Calculations on NiAg in R-3m (cell parameters taken from NiCu) with DFT (PBEsol) yield a magnetic moment per atom of 0.00 Bohr magnetons per atom. Calculations on hafnium titanate in Pc with DFT (PBEsol) yield a m_h* (harmonic average over directions) of 1.152 mₑ. With DFT (PBEsol), we obtain for SrRu2As2 in I4/mmm (-2% [100] uniaxial strain) a unit-cell parameter c of 11.13 Å, a ρ of 7.681 g/cm^3, an average nearest-neighbour interatomic distance of 2.578 Å, a shortest Ru–neighbor distance in the first coordination shell of 2.395 Å, a distance from Ru to its farthest first-shell neighbor of 2.415 Å and a mean transverse strain ε_trans of 0.924 %. In the lab, unstrained SrRu2As2 (ThCr2Si2-type tetragonal, I4/mmm) shows a = 4.171, c = 11.184 Å (powder XRD). Calculations on 4H-silicon carbide (biaxial ε_∥ = -1.5%, (0001) plane) with CHGNet 0.3.0+D3(BJ) (machine-learned potential) yield a strain energy of 5.739 meV atom⁻¹ and an average in-plane normal stress (+ tensile, − compressive) of -6.100 GPa. Calculations on Ni4Si3Ge in Pm (+1% [100] uniaxial strain) with DFT (PBE) yield a calculated E_g of 0.00 eV. With DFT (PBE), we obtain for Ta3Al5 in Pmmm (sheared by +1.8% between the [010] and [100] axes) a DOS within ~0.2 eV of E_F of 0.503 states/eV per atom, a strain energy of 1.892 meV atom⁻¹ and a shear stress of 2.029 GPa. Calculations on GeSc2Te4 in Cmme with SevenNet-0 (machine-learned potential) yield an atomic volume of 29.7 Å³/atom. Calculations on Si5C3 in P-43m with PET-OMAD-S (machine-learned potential) yield an atomic volume of 12.5 Å³/atom. Calculations on Co2PtSi6 in Immm with SevenNet-l3i5 (machine-learned potential) yield a ΔE_f of -0.48 eV/atom. With CHGNet 0.3.0 (machine-learned potential), we obtain for M-type LuTaO4 in C2/c an atomic volume of 12.0 Å³/atom. When LuTaO4 (P2/c) is measured, the volume is 11.92 Å³/atom (diffraction). With r2SCAN meta-GGA, we obtain for AgAl in Cmmm a ΔE_f of 0.04 eV/atom. With DFT (PBE), we obtain for CsAgF3 in I4/mcm (biaxial ε_∥ = -2.4%, (100) plane) a calculated E_g of 0.00 eV. Calculations on SrZrPd2Bi2 in R3m with LAK yield an atomic volume of 27.3 Å³/atom. Calculations on CuZr in Pm-3m (+3% biaxial strain in the (111) plane) with revPBE yield a magnetic moment per atom of 0.24 Bohr magnetons per atom. With LAK, we obtain for Sn2Ge5Si in P3m1 (+0.75% [0001] uniaxial strain) a calculated E_g of 0.00 eV. With WC, we obtain for a free-standing 2D crystal of vanadium disulfide an in-plane ⟨Y_2D⟩ of 95.52 N/m and a largest atomic spin magnetic moment of 0.773 μ_B. Calculations on MnFe2NiB2 in Fmm2 (sheared by +3.6% between the [100] and [010] axes) with PET-OMat-S (machine-learned potential) yield a strain energy of 4.515 meV atom⁻¹ and a shear stress of 4.429 GPa. With GFN1-xTB (tight binding), we obtain for GaAl4As5 in Imm2 a Debye temperature derived from elastic moduli of 309.5 K. With PBEsol+D3, we obtain for tetragonal germanium disulfide in I-42d a calculated minimum direct band gap of 2.320 eV. With vdW-DF2, we obtain for AgH4YO4 in P2/m (cell parameters taken from AgH4BiO4) a calculated E_g of 1.55 eV. Calculations on beta-quartz silica (+1.5% [1-100] uniaxial strain) with PET-OMAD-S (machine-learned potential) yield an atomic volume of 13.9 Å³/atom. When unstrained SiO2 (P6222) is measured, the volume is 13.23 Å³/atom (diffraction). Calculations on Ge3Si in P3m1 (biaxial ε_∥ = -3%, (0001) plane) with DFT (PBE) yield an atomic volume of 21.7 Å³/atom. Calculations on W4S3Se5 in Cm with PBE+D3(BJ) yield a ΔE_f of -0.70 eV/atom. Calculations on NaCl-type lutetium bismuthide (+0.8% [111] uniaxial strain) with r2SCAN meta-GGA (remark: without LO-TO splitting) yield a highest Γ-point phonon frequency of 114 1/cm.